Measurements on TaSi2 (P6422) find a volume of 14.47 Å³/atom (diffraction). Within PET-OMAD-S (machine-learned potential), tantalum disilicide in Cmcm, no. 63 (remark: doubtful: it relaxed to a cell whose proportions differ from the given one's by over 8%) is found to have a V/N of 14.6 Å³/atom.
Within PET-MAD-S 1.6 (machine-learned potential), Ti3N in R-3c, no. 167 is found to have a bulk elastic modulus of 167 GPa.
BaBiAsO6 in P312 was studied in r2SCAN+D3(BJ) (remark: without LO-TO splitting), where its highest optical phonon frequency at Γ equals 663 cm^-1.
Within PBEsol, AlGaZn3O6 in R3m, no. 160 is found to have an elastic-constant Debye temperature T_D of 459.9 K.
Within r²SCAN, Ni2GeO4 in Fd-3m (at 8 GPa) is found to have a magnetization M of 0.57 μ_B/atom.
Within LDA, MgZn4Se5 in R-3m is found to have a V/N of 18.5 Å³/atom.
La2CuAuZn4Ge2 in Amm2 was studied in HSE06, where its D(E) averaged from about 0.4 eV below to about 0.4 eV above E_F equals 0.330 states/eV per atom, its Γ-point frequency of the computational cell's topmost phonon branch equals 229.5 cm^-1 and its ΔE_mix vs. I4mm LaAuZn2Ge and I4mm LaCuZn2Ge equals -0.108 meV atom⁻¹.
MgScNO in P4/mmm (at 2.5 GPa) was studied in r²SCAN, where its min. optical phonon freq. at Γ (imag. as negative) equals 259.9 cm^-1, its average lattice thermal conductivity at 300 K equals 29.71 W m⁻¹ K⁻¹, its κ_L perpendicular to c at 300 K equals 30.03 W m⁻¹ K⁻¹, its lattice thermal conductivity κ_L along c at 300 K equals 29.07 W m⁻¹ K⁻¹ and its directionally averaged lattice thermal conductivity at 300 K without isotope scattering equals 30.49 W m⁻¹ K⁻¹.
In4LaCd in P4/mmm was studied in PBEsol, where its enthalpy of formation equals -0.21 eV atom⁻¹.
defect stannite zinc thiogallate was studied in PBEsol, where its V/N equals 20.3 Å³/atom.
BaRh2Mg3 in P6/mmm was studied in SevenNet-0 (machine-learned potential) (remark: doubtful: it relaxed to a cell whose proportions differ from the given one's by over 8%), where its min. optical phonon freq. at Γ (imag. as negative) equals 60.28 cm^-1.
ordered In0.4Ga0.2Al0.4N in I-4m2, no. 119 was studied in OFR2, where its enthalpy of formation equals -0.76 eV atom⁻¹.